Compound, Symmetry, Case, expt., Method, Remark, Result
FeCo2Ni, P4/mmm, on the lattice of FePt2Ni, -, LDA, -, density of states within about 0.2 eV of the Fermi energy 1.219 states/eV per atom; electron spin polarization in an energy window around EF -73.73 %; maximum local spin moment 2.772 μB
zirconium hafnium nitride Zr2HfN3, P-3m1, -, -, MACE-MPA-0 (machine-learned potential), -, lowest zone-center optical phonon frequency (negative if imaginary) 94.72 cm⁻¹
GeHf2Si, Pmmm, -, -, LAK, -, mean atomic volume 19 Å³ per atom
YAlO3, Imma, at 2 GPa, YAlO3 (P63/mmc) at ambient pressure: volume 12.34 Å³/atom (diffraction), WC, -, mean atomic volume 10 Å³ per atom
chalcopyrite magnesium silicon arsenide, -, -, -, GGA-PBE, without LO-TO splitting, top zone-centre optical mode 377 cm⁻¹
ruthenium cobalt zinc antimonide RuCo8Zn7Sb8, Fm-3m, -, -, GGA-PBE, -, a-axis lattice constant 11.62 angstrom
intermetallic CoNi3Al4, Im-3m, -0.5% biaxial strain parallel to (001), -, SevenNet-0 (machine-learned potential), -, "strain energy 0.174 meV atom⁻¹; average in-plane normal stress (+ tensile, − compressive) -0.463 GPa"
rubidium copper aluminum nitride RbCuAlN2, P-4m2, +0.5% biaxial strain parallel to (001), -, GGA-PBE, -, mean atomic volume 17 Å³ per atom
hafnium titanium oxide Hf3TiO8, P-43m, -, -, revPBE, -, effective mass of electrons 2.16 m0
AlIMgSe2, P2/m, -, -, GGA-PBE, doubtful, reciprocal of the direction-averaged inverse hole effective mass 0.724 m0
CaCl2-type calcium bromide, Pnnm, -, -, GGA-PBE, -, effective mass of electrons 0.80 m0
niobium molybdenum nitride NbMoN2, P-3m1, -1% biaxial strain parallel to (10-10), -, GGA-PBEsol, -, mean atomic volume 10 Å³ per atom
tungsten molybdenum selenide WMoSe4, -, "freestanding sheet, +2.4% uniaxial strain along the shortest lattice vector, other dimensions fixed", -, HSE06@PBE, -, E_vac − E_CBM 3.4 eV
Al3As2P, I-4m2, -, -, PET-OMAD-S (machine-learned potential), -, mean atomic volume 22 Å³ per atom
In6PAs5, P3m1, -, -, LDA, -, ΔEf -0.2 eV atom⁻¹
cesium manganese cobalt fluoride Cs4Mn3CoF12, R-3m, -, -, PBE+U, -, ΔEf -2.9 eV atom⁻¹
Cd2S3SeZn2, P3m1, +1.5% biaxial strain parallel to (0001), -, GGA-PBEsol, -, lowest zone-center optical phonon frequency (negative if imaginary) 27.67 cm⁻¹
yttrium lutetium oxide YLuO3, R32, -, -, r²SCAN, doubtful: it includes the strain energy of another functional's geometry, ΔEf -3.8 eV atom⁻¹
Co2Au3In3, P3m1, "+3% uniaxial strain along [0001], other dimensions held", -, r2SCAN+rVV10, -, density of states within about 0.2 eV of the Fermi energy 0.507 states/eV per atom; electron spin polarization in an energy window around EF -22.16 %; maximum local spin moment 2.059 μB
tetragonal calcium titanium oxide, -, -, CaTiO3 (Pnma): formation enthalpy -1658.5 kJ/mol (298 K), GGA-PBEsol, doubtful: it includes the strain energy of another functional's geometry, ΔEf -3.2 eV atom⁻¹
Al2As4Ga3Sb, R3m, -1.6% biaxial strain parallel to (0001), -, GGA-PBEsol, -, mean atomic volume 23 Å³ per atom
scandium indium gallium selenide ScInGa2Se6, P-3m1, -, -, revTPSS, doubtful: it includes the strain energy of another functional's geometry, ΔEf -0.7 eV atom⁻¹
Mg3ZnO4, Pm-3m, at 20 GPa, -, LDA, -, lowest zone-center optical phonon frequency (negative if imaginary) 200.7 cm⁻¹; mean high-frequency relative permittivity 3.563
scandium lead tantalum oxide ScPb2TaO6, Amm2, -1% biaxial strain parallel to (001), -, r²SCAN, -, "strain energy 2.425 meV atom⁻¹; average in-plane normal stress (+ tensile, − compressive) -2.849 GPa"
Mo2ReS5Se, -, "sheet, +1.6% biaxial strain in its plane", -, LDA, doubtful, density of states within about 0.2 eV of the Fermi energy 0.333 states/eV per atom
titanium tin selenide TiSn2Se6, R-3, -1.5% biaxial strain parallel to (0001), -, vdW-DF2, -, "density of states within about 0.2 eV of the Fermi energy 0.616 states/eV per atom; strain energy 2.480 meV atom⁻¹; average in-plane normal stress (+ tensile, − compressive) -1.021 GPa"
Li2ZrWO6, R3, -, -, GGA-PBEsol, doubtful, effective mass of electrons 1.26 m0
intermetallic MgAu, R-3m, -, -, GGA-PBEsol, -, density of states within about 0.2 eV of the Fermi energy 0.331 states/eV per atom; ⟨vF⟩ 10.54 10⁵ m/s
intermetallic AlIn, P4/mmm, -, -, PET-OMat-S (machine-learned potential), doubtful: it relaxed to a cell whose proportions differ from the given one's by over 8%, ΔEf 0.2 eV atom⁻¹
Fe4STe3, P4mm, -, -, PW91, -, magnetization M 0.6 μB/atom
O3-NaO2Rh, -, "ε_biax = +1.5% in the (0001) plane, all other strains zero", -, GGA-PBEsol, -, static relative permittivity 11
vacancy-ordered double perovskite Cs2SnCl6, Fm-3m, on the lattice of Tl2SnCl6, -, GGA-PBEsol, -, effective mass of electrons 0.42 m0